formula; space group; system; measured; method; calculated energy gap [eV]
AgInI4; P2/m; sheet, 1 layer; -; DFT-PBEsol; 0.7
GaBP2; No. 115; -; -; HSE06@PBE; 1.1
HgZnSSe; P3m1; (11-20) surface, 8.0 Å film; -; HSEsol; 2.1
InGaSe2; No. 164; 2D sheet, layer number N = 1; -; HSE03; 2.3
ZnSe; -; -; band gap = 2.58 eV (298 K); DFT-PBE; 1.2
(111)-oriented antifluorite Li2Se surface; -; 17.4-Å-thick slab; -; HSE06@PBE; 4.0
Rb2PdC2; P-3m1; (11-20) surface, 5.3 Å film; Rb2PdC2 (P-3m1): optical gap = 2.77 eV (at the absorption edge's inflection point, at an unstated temperature, by diffuse reflectance, on a powder); DFT-r2SCAN; 1.0
GeSnSTe; R3m; (11-20) surface, 4.2 Å film; -; HSE06@PBE; 1.7
YAl3N4; No. 47; -; -; r2SCANh; 2.8
(010)-oriented Al2AsN surface; No. 8; 7.1-Å-thick slab; -; DFT (LDA); 0.5
InAlSe3; No. 9; -; -; r2SCAN+D3(BJ); 1.6
Bi3SbTe6; Pm; sheet, 2 layers; -; HSE06@PBE; 0.8
(110)-oriented Sc2Ta2GaAs surface; No. 22; 11.4-Å-thick slab; -; PW91; 0.0
Rh2S3; -; (0001) surface slab, ≈8 Å thick, Rh → Ir substitution at the outermost Rh sites; -; HSE06@PBE; 0.5
(010)-oriented Cd5Se2Te3 surface; No. 8; 9.1-Å-thick slab; bulk CdSe0.4Te0.6 (alloy): band gap = 1.32 eV (minimum of gap versus composition); DFT-HSE06; 2.1
Hf4S5Se3; No. 8; 2D sheet, layer number N = 1; -; HSE06@PBE; 1.8